Simulation summary

At the r2SCAN+rVV10 level, PmOI (P4/nmm) shows a mean Bader charge (Pm) of 2.11 e, a mean Bader charge (O) of -1.39 e and a mean Bader charge (I) of -0.72 e. At the HSE level, rhombohedral CuGeO3 (copper metagermanate) (R-3) shows a calculated least direct gap of 4.31 eV. As measured, it has a band gap of 3.47 eV (dehydrated dioptase type, powder, 300 K, UV-VIS reflectance). At the r²SCAN level, tetragonal intermetallic FeRh4ZnAl2 (P4/mmm) shows a mean Bader charge (Fe) of 0.75 e, a mean Bader charge (Rh) of -1.30 e, a mean Bader charge (Zn) of 0.46 e and a mean Bader charge (Al) of 2.00 e. At the r²SCAN level, orthorhombic calcium palladium zinc silicide (CaPdZn2Si) (Imm2) shows a states at the Fermi level per eV per atom of its element (Ca 3d) of 0.56, a states at the Fermi level per eV per atom of its element (Pd 4d) of 0.27, a states at the Fermi level per eV per atom of its element (Zn 3d) of 0.014 and a states at the Fermi level per eV per atom of its element (Si 3p) of 0.60. At the r²SCAN level, monoclinic Y8C3As2 (C2/m) shows a plasma frequency of 1.55 eV, a rms Fermi velocity of 2.18 ×10⁵ m/s, a resistivity times mean free path of 48.5 ×10⁻¹⁶ Ω m², a lowest plasma frequency of 1.29 eV, a highest plasma frequency of 1.71 eV and a resistivity times mean free path along best axis of 41.8 ×10⁻¹⁶ Ω m². At the r²SCAN level, tetragonal intermetallic CrNi2Pd (P4/mmm) shows a permittivity at 633 nm (ε1) of -12 and a permittivity at 633 nm (ε2) of 31. At the r2SCAN+U level, orthorhombic Li2MnGeO4 (Pmn21) shows a calculated least direct gap of 3.01 eV. At the r²SCAN level, monoclinic potassium beryllium fluoride (K2Be2F7) (C2/m) shows a quadrupole coupling size (Be) of 0.447 MHz and a highest NQR line (Be) of 0.232 MHz. At the r2SCAN + spin-orbit coupling level, rhombohedral sodium barium tantalum sulfide (NaBa3TaS6) (R-3c) shows a r2SCAN gap with the coupling of 1.51 eV. At the r²SCAN level, rhombohedral lithium thallium lead chloride (LiTlPb2Cl6) (R3) shows a r2SCAN gap without the coupling of 3.67 eV. According to r²SCAN, cubic rubidium strontium magnesium hydride (Rb2SrMgH6) (Fm-3m) has an energy above hull of 42 meV/atom, a cohesive energy of 2.29 eV/atom and a density of 2.79 g/cm³. According to r²SCAN, monoclinic Cu3SnBr2F6 (C2/m) has a magnetisation of 0.052 T and a spin polarisation at Fermi level of -100 %. According to r2SCAN+U+rVV10, rhombohedral copper platinum oxide (CuPt3O8) (R-3m) has a mean Bader basin volume (Cu) of 8.6 Å³, a mean Bader basin volume (Pt) of 12.5 Å³ and a mean Bader basin volume (O) of 11.5 Å³. At the r²SCAN level, cubic lanthanum tantalum oxide (LaTa4O12) (Im-3m) shows a field gradient Vzz (La) of 0.00 ×10²¹ V/m², a field gradient Vzz (Ta) of -17.2 ×10²¹ V/m², a field gradient's asymmetry (Ta) of 0.00, a quadrupole coupling size (Ta) of 1315 MHz, a highest NQR line (Ta) of 282 MHz and a field gradient Vzz (O) of -0.88 ×10²¹ V/m². At the r²SCAN level, tetragonal intermetallic LuCr4Al8 (I4/mmm) shows a plasma frequency of 2.23 eV, a rms Fermi velocity of 3.17 ×10⁵ m/s, a resistivity times mean free path of 33.4 ×10⁻¹⁶ Ω m², a lowest plasma frequency of 1.58 eV, a highest plasma frequency of 2.49 eV and a resistivity times mean free path along best axis of 27.2 ×10⁻¹⁶ Ω m². According to r2SCAN+rVV10, monoclinic LiGa(NH2)4 (P21) has a shear modulus of 7.8 GPa, a Young's modulus of 20.2 GPa, a Poisson ratio of 0.29, a density of 1.97 g/cm³, a hydrostatic bulk modulus of 15.9 GPa and a universal anisotropy index of 3.4. At the r2SCAN+U level, triclinic Cu2Fe3Sn(PO4)6 (P1) shows an energy of formation of -2.04 eV/atom. According to r²SCAN, monoclinic intermetallic Ca2ZnGa3 (Cm) has a nearest neighbours (Zn–Ga) of 2.57 Å, a nearest neighbours (Ga–Ga) of 2.62 Å and a nearest neighbours (Ca–Ga) of 3.06 Å. According to r2SCAN+U, monoclinic strontium iron tantalum oxide (Sr3FeTa2O9) (C2/m) has an electrons per atom (filled shells, Fe 3d) of 6.1, a band centre from the valence band top (filled shells, Fe 3d) of -3.59 eV, an electrons per atom (filled shells, Ta 5d) of 2.4, a band centre from the valence band top (filled shells, Ta 5d) of -5.96 eV, an electrons per atom (filled shells, O 2p) of 5.1 and a band centre from the valence band top (filled shells, O 2p) of -4.48 eV. According to r2SCAN+rVV10, Ba2InSbTe5 (Pnma) has an energy above hull of 0.0 meV/atom, a cohesive energy of 3.62 eV/atom, a density of 5.86 g/cm³ and a formation energy with spin-orbit coupling of -1.122 eV/atom. In experiments on Ba2InSbTe5 (orthorhombic), the density is 6 g/cm³ (153 K, calculated from X-ray cell). According to r²SCAN, monoclinic Rb2IrO2F4 (C2/m) has a net moment of 0.00 μB/atom. At the r2SCAN+rVV10 shifted to the HSE06 gap level, monoclinic cobalt vanadium sulfide (Co2VS3) (P21/m) shows a refractive index at long wavelengths of 3.92, an electronic permittivity of 15.4, a refractive index at 589 nm of 3.67, a birefringence at long wavelengths of 1.715, a birefringence at 589 nm of 0.263 and an onset of direct absorption at 1 per μm of 0.98 eV. At the r²SCAN level, hexagonal titanium copper phosphide (Ti6CuP2) (P-62m) shows a bulk modulus of 155 GPa. According to r²SCAN, cubic intermetallic Y4FeGa12 (Im-3m) has an electrons per atom (filled shells, Ga 4p) of 2.0 and a band centre from the Fermi level (filled shells, Ga 4p) of -3.37 eV. At the r²SCAN level, orthorhombic tantalum chromium boride (TaCrB) (Pnma) shows a states at the Fermi level per eV per atom of its element (Ta 5d) of 0.37, a states at the Fermi level per eV per atom of its element (Cr 3d) of 0.63 and a states at the Fermi level per eV per atom of its element (B 2p) of 0.057. According to r²SCAN, orthorhombic intermetallic AgAu6Al2 (Amm2) has a mean interband ε2 from 800 to 2500 nm of 53. According to r²SCAN, LuB12 (Fm-3m) has a bulk modulus of 225 GPa. Experimentally, it has a bulk modulus of 224.9 GPa (experimental value quoted from Czopnik et al.). At the r²SCAN level, tetragonal intermetallic WPt6Ag (P4/mmm) shows a states at Fermi level with spin-orbit coupling of 0.60 per eV per atom. According to r²SCAN, orthorhombic lead hafnium sulfide (PbHfS3) (Pnma) has a bulk modulus of 32 GPa. At the r²SCAN level, tetragonal LaVON (P4/nmm) shows a field gradient Vzz (N) of 2.00 ×10²¹ V/m², a field gradient's asymmetry (N) of 0.00, a quadrupole coupling size (N) of 0.987 MHz and a highest NQR line (N) of 0.740 MHz. At the r²SCAN level, monoclinic intermetallic Mg8Rh2Au (C2/m) shows a reflectance (450 nm) of 61 %, a reflectance (550 nm) of 61 %, a reflectance (633 nm) of 59 % and a reflectance (650 nm) of 60 %. At the r2SCAN+rVV10 level, rhombohedral PtO2N2 (R-3m) shows an elastic constant (C11) of 216 GPa, an elastic constant (C12) of 57.5 GPa, an elastic constant (C13) of 13.1 GPa, an elastic constant (C33) of 25.6 GPa, an elastic constant (C44) of 1.5 GPa and an elastic constant (C14) of 0.3 GPa.